First-principles data

Calculations on CuCrO$_2$ (Cmcm, #63) (at 6 GPa) with MACE-MPA-0+D3(BJ) (machine-learned potential) (remark: doubtful: it relaxed to a cell whose proportions differ from the given one's by over 8%) yield a volume of 10.9 Å³ per atom. When CuCrO2 (R-3m) at ambient pressure is measured, the volume is 10.91 Å³/atom (diffraction). With vdW-DF2, we obtain for BaRaCaSO$_6$ (F-43m, #216) a volume of 14.4 Å³ per atom. With SevenNet-0 (machine-learned potential), we obtain for Ti$_4$Ga$_3$ (P6/mmm, #191) a volume of 16.5 Å³ per atom. With DFT-HSE06, we obtain for CuAuCdSiTe4 (I-4) a volume of 29.5 Å³ per atom. With PET-MAD-S 1.6 (machine-learned potential), we obtain for Mg$_3$STe$_2$ (Imm2, #44) a volume of 29.5 Å³ per atom. With DFT-HSE06, we obtain for delta′-NbN (-1.6% uniaxial strain along [0001]) a volume of 10.3 Å³ per atom. In the lab, unstrained NbN (P63/mmc) shows a volume of 10.55 Å³/atom (diffraction). Calculations on AgBiS (Pnma, #62) with DFT-PBEsol yield a volume of 27.1 Å³ per atom. Calculations on Ti2MoPd3Ge3 (Amm2) with r2SCAN+SOC yield a volume of 15.4 Å³ per atom. With DFT-PBEsol, we obtain for Cs$_2$ScInTe$_4$ (C2, #5) a volume of 41.9 Å³ per atom. With r2SCAN+rVV10, we obtain for C15 NbCr$_2$ (Fd-3m, #227) a volume of 13.7 Å³ per atom. As measured, it has a volume of 14.13 Å³/atom (diffraction). Calculations on CaCuTeF (P4/nmm) (+0.75% biaxial strain in the (001) plane) with PBEsol+SOC yield a volume of 18.3 Å³ per atom. With vdW-DF3-opt1, we obtain for HfZr$_2$S$_4$Se$_2$ (Cm, #8) a volume of 22.9 Å³ per atom.